CoSn8Zn (C222, orthorhombic); PBEsol (remark: doubtful: it includes the strain energy of another functional's geometry); E_f -0.04 eV atom⁻¹
Ge8Pb3Si5 (Pmm2, orthorhombic); LDA+SOC (remark: doubtful: it includes the strain energy of another functional's geometry); E_f 0.21 eV atom⁻¹
ZnIn2Se4 (I-4); PBEsol+D3; volume 25.3 Å3/atom; vs lab value: volume 26.60 Å³/atom (diffraction)
MoS4W, freestanding sheet, +1% biaxial strain in its plane; SevenNet-l3i5 (machine-learned potential); strain energy per atom 2.971 meV per atom; average in-plane stress (tensile positive) 1.588 N/m
TlGaSb2 (P4/mmm), on the lattice of TlGaBi2; PBEsol (remark: doubtful); ⟨vF⟩ 8.333 10⁵ m/s
InN3Sc2 (C2/m, monoclinic); LDA; calculated direct band gap 0.958 eV
O6Si2Zr (C2, monoclinic), +3.6% uniaxial strain along [010], other dimensions held; PET-MAD-S 1.6 (machine-learned potential); strain energy per atom 3.165 meV per atom; applied uniaxial stress (σ > 0 for tension) 1.813 GPa
K3Ca2SbO6 (Fddd), +2.25% shear strain between [001] and [010]; PBEsol; strain energy per atom 0.973 meV per atom; τ 0.933 GPa
SnCdO2 (P4/nmm); PBE+D3(BJ); mass per unit volume 6.729 g cm⁻³; average nearest-neighbour interatomic distance 2.241 angstrom; lattice constant a 4.053 angstrom; lattice constant c 7.904 angstrom; mean Cd-site bond distance (CN = 4) 2.224 angstrom
S4Se2V3 (P-3m1, trigonal), on the lattice of Sn3S4Se2; rVV10; net magnetic moment μ 0.37 μ_B/atom
In4GaYN6 (Cm); GFN1-xTB (tight binding) (remark: without LO-TO splitting); highest-frequency Γ mode without LO–TO splitting 609 cm^-1
C2Ga2P (I4/mmm, tetragonal); PBEsol; mass per unit volume 5.646 g cm⁻³; average nearest-neighbour interatomic distance 1.966 angstrom; lattice constant a 3.044 angstrom; lattice constant c 12.34 angstrom; mean P-site bond distance (CN = 2) 1.835 angstrom
rock-salt TlBr (Fm-3m); PBE; volume 38.7 Å3/atom; vs lab value: TlBr (Pm-3m): volume 31.52 Å³/atom (diffraction)
BaHfO6SnSr (P4/nmm, tetragonal); r2SCAN; bulk modulus 168 GPa
Sn6C5Ge (P3m1), at 4.5 GPa; PBEsol; volume 16.8 Å3/atom
21R-SiC (R3m), +1% biaxial strain in the (0001) plane; PBEsol; calculated direct band gap 2.823 eV; vs lab value: unstrained SiC (cubic, F-43m): smallest direct gap 6.0 eV (300 K)
CdHgZnSe3 (P3m1); Stillinger-Weber (force field) (remark: without LO-TO splitting); highest-frequency Γ mode without LO–TO splitting 314 cm^-1
SiTi (Cmmm, orthorhombic), +2% uniaxial strain along [100]; PBEsol; electronic density of states near the Fermi level (within about 0.2 eV) 0.528 states/eV per atom; applied uniaxial stress (σ > 0 for tension) 2.002 GPa
cubic Br3PbRb (Pm-3m, cubic), on the lattice of CsPbBr3; revPBE+D3(BJ); bulk modulus 19 GPa
Ni3Zr (Pm-3m, cubic), on the lattice of TiNi3; r2SCAN+rVV10; polycrystalline shear modulus in the Voigt-Reuss-Hill approximation 110.9 GPa; VRH Young's modulus 297.1 GPa; elastic stiffness coefficient c11 424.9 GPa; elastic stiffness coefficient c12 251.0 GPa; elastic stiffness coefficient c44 130.5 GPa; maximum local spin moment 0.000 μB
Ba2NbO12Sc4Zr (Pm, monoclinic); MACE-MPA-0 (machine-learned potential); E_f -3.24 eV atom⁻¹
Ge (Cmcm, orthorhombic); PBEsol; bulk modulus 59 GPa; vs lab value: Ge (Fd-3m): bulk modulus 77.2 GPa (isothermal)
Bi2CdSe4, freestanding sheet; r2SCAN; electron affinity 4.93 eV
N3Nb2Zr (P2/m, monoclinic); PBEsol; E_f -1.46 eV atom⁻¹
HfO4Zr (Pc, monoclinic), +1.5% biaxial strain in the (010) plane; HSE06@PBE; calculated band-gap energy 5.81 eV
Hg2SSe (P3m1); Stillinger-Weber (force field); polycrystalline shear modulus in the Voigt-Reuss-Hill approximation 21.27 GPa; VRH Young's modulus 57.00 GPa; elastic stiffness coefficient c11 89.71 GPa; elastic stiffness coefficient c12 46.83 GPa; elastic stiffness coefficient c13 42.10 GPa; elastic stiffness coefficient c33 93.48 GPa
δ2-MoN, +1.6% biaxial strain in the (11-20) plane; SevenNet-l3i5 (machine-learned potential); volume 10.3 Å3/atom; vs lab value: unstrained MoN (P63mc): volume 10.01 Å³/atom (diffraction)
MoW (Cmmm, orthorhombic); r2SCAN; electronic density of states near the Fermi level (within about 0.2 eV) 0.477 states/eV per atom; ⟨vF⟩ 8.067 10⁵ m/s; polycrystalline shear modulus in the Voigt-Reuss-Hill approximation 141.8 GPa; VRH Young's modulus 366.9 GPa; energy per atom referenced to the Cmme structure -3.22 meV per atom; Poisson's ratio from the Hill-averaged bulk and shear moduli 0.294
Al2BGaN4 (Pmm2, orthorhombic), at 4 GPa; rev-vdW-DF2; distance from boron to the furthest atom in its first coordination sphere 1.470 angstrom; volume change -10.25 %
Co3Pd (Imm2, orthorhombic), spins alternating (100) planes; LDA (VWN); electronic density of states near the Fermi level (within about 0.4 eV) 2.079 states/eV per atom; maximum local spin moment 1.524 μB
Mg3P4Y2 (P-43m, cubic); MACE-MPA-0 (machine-learned potential); polycrystalline shear modulus in the Voigt-Reuss-Hill approximation 15.14 GPa; VRH Young's modulus 41.93 GPa; elastic stiffness coefficient c11 92.86 GPa; elastic stiffness coefficient c12 44.20 GPa; elastic stiffness coefficient c44 10.92 GPa; Poisson's ratio from the Hill-averaged bulk and shear moduli 0.384
AgNaO6Rb2Ti2 (C2, monoclinic), +4.5% shear strain between [001] and [010]; PBEsol (remark: doubtful: the differences between the cells may be largely numerical noise or rounding); effective mass of electrons 0.91 mₑ